Simulation summary

According to r2SCAN, BaSrCdTeO₆ (space group Cm) (using the BaSrZnTeO₆ cell parameters) has a computed lowest direct bandgap of 2.841 eV. When unstrained CuNbO3 (C2/m) is measured, the smallest direct gap is 2.09 eV (powder, diffuse reflectance). At the HSE06 level, CuNbO₃ (space group C2/m) (biaxially strained by +2% in the (001) plane, cell otherwise fixed) shows a computed lowest direct bandgap of 2.350 eV, an elastic strain energy of 5.474 meV per atom and an average of the two in-plane principal stresses (tension taken as positive) of 3.074 GPa. As measured, MoTe2 (P63/mmc) at ambient pressure has a smallest direct gap of 1.03 eV (room-temperature photoluminescence). According to B1WC, 3R-MoTe₂ (space group R3m) (P = 6 GPa) has a computed lowest direct bandgap of 1.871 eV. At the LDA level, RbIrS2 (space group R-3m) (on the lattice of CsIrS2) shows a computed lowest direct bandgap of 1.117 eV. At the PBEsol level, AgTlTe (space group Cmcm) (remark: doubtful) shows a computed lowest direct bandgap of 0.446 eV. At the r²SCAN0 level, HgTl₂PbCl₄ (space group C2/m) ((100)-plane biaxial strain: -3%) shows a computed lowest direct bandgap of 3.997 eV. According to HSE06, Al₄GeO₈ (space group C2/m) (uniaxial [100] strain of -1%) has a computed lowest direct bandgap of 6.025 eV. According to HLE16, NaBa₂TaO₅ (space group Immm) has a computed lowest direct bandgap of 3.404 eV. Experimentally, unstrained SiC (cubic, F-43m) has a smallest direct gap of 6.0 eV (300 K). At the TASK level, SiC (space group P4₂/mnm) ((001)-plane biaxial strain: -0.8%) shows a computed lowest direct bandgap of 3.682 eV. At the rVV10 level, HfPt3S8 (space group P-3m1) (+3% biaxial strain in the (0001) plane, other dimensions held) shows a computed lowest direct bandgap of 0.904 eV. At the HSE06 level, Ca₂NH (space group P-3m1) shows a computed lowest direct bandgap of 2.750 eV. According to DD-r²SCANH, Na₂LiRhCl₆ (space group R3) (+1.6% [0001] uniaxial strain, lateral dimensions fixed) has a computed lowest direct bandgap of 5.702 eV. According to PBEsol, Ca₂BN₂H (space group R-3m) has a computed lowest direct bandgap of 3.133 eV. At the HSE06 level, KSeO₂F (space group P2₁/m) (uniaxial [100] strain of +1.6%) shows a computed lowest direct bandgap of 5.225 eV, an elastic strain energy of 0.520 meV per atom and a σ (uniaxial, tension positive) of 0.506 GPa. In experiments on unstrained TiO2 (anatase, I41/amd), the smallest direct gap is 3.98 eV (experiment quoted from earlier work). According to HSE06, anatase TiO₂ (space group I4₁/amd) (uniaxial [001] strain of -0.8%) has a computed lowest direct bandgap of 4.006 eV, an elastic strain energy of 0.328 meV per atom and a σ (uniaxial, tension positive) of -1.079 GPa. At the HSE06 level, NaRa₂O₆Br (space group Fm-3m) (using the NaRa₂O₆I cell parameters) shows a computed lowest direct bandgap of 2.679 eV. At the HSE06 level, CdLuNO (space group Pmma) shows a computed lowest direct bandgap of 1.803 eV. According to HSE06, BaSr₃Cl₄Br₄ (space group I4mm) has a computed lowest direct bandgap of 5.442 eV. Measurements on ZnSe (cubic, F-43m) find a band gap of 2.8 eV. According to HSE06, ZnSe (space group P6₃/mmc) (remark: doubtful) has a computed lowest direct bandgap of 1.765 eV. At the HSE06+D3 level, alpha-CO (P = 1 GPa) shows a computed lowest direct bandgap of 7.721 eV. At the N12-SX level, AlB₃PAs₃ (space group Pm) shows a computed lowest direct bandgap of 0.982 eV. In the lab, unstrained ZnSe0.5Te0.5 (alloy, F-43m) shows a band gap of 2.12 eV. According to LDA, Zn2SeTe (space group R3m) (+3% biaxial strain in the (0001) plane, other dimensions held) has a computed lowest direct bandgap of 0.300 eV. At the r2SCAN level, KRhS₂ (space group R-3m) shows a computed lowest direct bandgap of 0.612 eV. According to PBEsol, CsLi₂F₃ (space group I4/mmm) has a computed lowest direct bandgap of 7.363 eV. At the HISS+SOC level, La₂SnSe₄ (space group C2/m) shows a computed lowest direct bandgap of 2.002 eV. In experiments on BaO (NaCl type, Fm-3m), the smallest direct gap is 3.98 eV (single crystal, 2 K, direct gap at X point). At the LDA level, BaO (space group P6₃/mmc) shows a computed lowest direct bandgap of 2.021 eV. According to rVV10, Sr₂TeI₂ (space group P-3m1) has a computed lowest direct bandgap of 3.081 eV. According to B3LYP, TlTeH (space group P-1) ((100)-plane biaxial strain: +0.8%) (remark: doubtful: the step to a band edge, which was taken from another method's bands, may not hold here) has a computed lowest direct bandgap of 1.056 eV. According to evGW@r²SCAN, InAlB2N4 (space group Pm) (on the lattice of GaAlB2N4) has a computed lowest direct bandgap of 4.541 eV. Experimentally, Cu2CdSnS4 (stannite, I-42m) at ambient pressure has a band gap of 1.29 eV (direct). At the HSE06 level, stannite Cu₂CdSnS₄ (P = 6 GPa) shows a computed lowest direct bandgap of 1.317 eV. At the r2SCAN level, NaN₃ (space group I4/mcm) shows a computed lowest direct bandgap of 4.143 eV. As measured, Cs2SnCl6 (Fm-3m) has an optical gap of 4.4 eV (cubic vacancy-ordered perovskite, powder, optical absorption). According to DD-r²SCANH, vacancy-ordered double perovskite Cs2SnCl6 (space group Fm-3m) has a computed lowest direct bandgap of 5.830 eV.